Calculated properties

compound	space group	case	experimental value	method	remark	result
Cu2Ge3O8	C2/m	(110) surface, 9.7 Å film	-	HSE	not the ground state	valence band maximum below the vacuum level 7.98 eV
Ga3Al4BN8	Cm	neutral Al vacancy (site 2 of 3), 32-atom cell	-	r2SCAN+D3(BJ)	-	net spin magnetic moment per cell 3 μ_B; largest atomic spin magnetic moment 0.600 μ_B
Sn3Sb2Se6	P-31m	Al substituting for Sn (site 2 of 2), 1 in 9	-	vdW-DF-cx	doubtful: it includes the strain energy of another functional's geometry	substitutional energy 0.49 eV
TaVCuPtPd12	Immm	-	-	r2SCAN+SOC	doubtful: it includes the strain energy of another functional's geometry	E_mix (ref. V2CuPtPd12 and Ta2CuPtPd12, both I4/mmm) 1.393 meV/atom
SrAg2Zn2	P4/nmm	-	-	PET-OMat-S (machine-learned potential)	-	isotropic shear modulus μ (Hill approximation) 10.75 GPa; E_VRH 30.06 GPa; C11 64.87 GPa; C12 34.29 GPa; C13 46.30 GPa; C33 60.89 GPa
Y4Ga2O	I4/mmm	-	-	MACE-MPA-0 (machine-learned potential)	-	isotropic shear modulus μ (Hill approximation) 37.39 GPa; E_VRH 95.36 GPa; C11 139.4 GPa; C12 47.94 GPa; C13 45.75 GPa; C33 91.98 GPa
Pd4CuIn	C2/m	-	-	PET-MAD-S 1.6 (machine-learned potential)	-	volume per atom 15.2 Å3/atom
Sc6PtBi2	P31m	neutral interstitial Bi (Bi(i)), 27 atoms per supercell	-	optB88-vdW	-	D(E) averaged from about 0.4 eV below to about 0.4 eV above E_F 1.001 states/eV per atom
hexagonal CdSe	-	-	volume = 28.05 Å³/atom (diffraction)	PET-OMat-S+D3(BJ) (machine-learned potential)	-	volume per atom 28.7 Å3/atom
La2Pd7PtAl6	Pm	-	-	WC	doubtful: it includes the strain energy of another functional's geometry	formation enthalpy -0.89 eV per atom
TiTa2W8	-	(001) film, about 14 Å thick (on the ordered crystal's own axes)	-	GGA-PBEsol	-	lattice parameter a 3.161 angstrom; lattice constant b 16.17 angstrom; mean NN distance 2.676 angstrom; vertical height h between the lowest and highest atoms 12.57 angstrom
Zr5Pb3Se	P63/mcm	neutral Se vacancy, 36-atom cell	-	GGA-PBEsol	-	D(E) averaged from about 0.4 eV below to about 0.4 eV above E_F 0.534 states/eV per atom
NbW3S2Se6	Imm2	-	-	r2SCAN+D3(BJ)	-	D(E) averaged from about 0.4 eV below to about 0.4 eV above E_F 0.324 states/eV per atom
Mg4ZnGa	P4/mmm	(110) surface, 4.6 Å film	-	r2SCAN+rVV10	-	WF 3.65 eV
WAlO4	Cmmm	-	-	DFT-LDA	-	D(E) averaged from about 0.2 eV below to about 0.2 eV above E_F 0.204 states/eV per atom
SmNi3Ge3	I4/mmm	neutral Ge vacancy (V(Ge)) (4-fold site), pure-element reservoirs, 28-atom supercell	-	GGA-PBEsol	-	E_form 2.23 eV